Within HSE, BaMoSiO6 (Fddd) is found to have an E_form of -2.57 eV atom⁻¹.
Within r²SCAN, AgHgF4 (I4/mcm) is found to have an E_form of -1.49 eV atom⁻¹.
CdBeSe2 (I-42d) was studied in r2SCAN+rVV10, where its E_form equals -0.81 eV atom⁻¹.
Within r2SCAN+rVV10, CaGe2O5 (Cmce) is found to have an E_form of -2.26 eV atom⁻¹.
SrPdAl6 (P4/mmm) was studied in r²SCAN, where its E_form equals -0.42 eV atom⁻¹.
Y5Ga3 (P63/mcm) was studied in r2SCAN+rVV10, where its E_form equals -0.59 eV atom⁻¹.
TaFeSi2 (Immm) was studied in r²SCAN, where its E_form equals -0.43 eV atom⁻¹.
HfV3O9 (Cc) was studied in r2SCANh, where its E_form equals -2.83 eV atom⁻¹.
Within r²SCAN, Co8Al (I4/mmm) is found to have an E_form of -0.07 eV atom⁻¹.
Within r²SCAN, YTi4N5 (I4/m) is found to have an E_form of -1.80 eV atom⁻¹.
CaGeN2 (I-42d) was studied in HSE, where its E_form equals -0.66 eV atom⁻¹.
Within r2SCAN+rVV10, ruthenium tetracarbonyl (Ibam) is found to have an E_form of -0.69 eV atom⁻¹. Experimentally, Ru3(CO)12 (P21/c) has a formation enthalpy of -1920 kJ/mol (298 K, high-temperature microcalorimetry).
Sc10Ga3Sb3 (P-62m) was studied in r²SCAN, where its E_form equals -0.81 eV atom⁻¹.
Ag16SnGe7O24 (P1) was studied in HSE, where its E_form equals -0.86 eV atom⁻¹.
Within r²SCAN, ScCoGe (Pnma) (ISPIN = 1) is found to have an E_form of -0.67 eV atom⁻¹.
CuCdAuSiSe2S2 (P21) was studied in r²SCAN, where its E_form equals -0.48 eV atom⁻¹.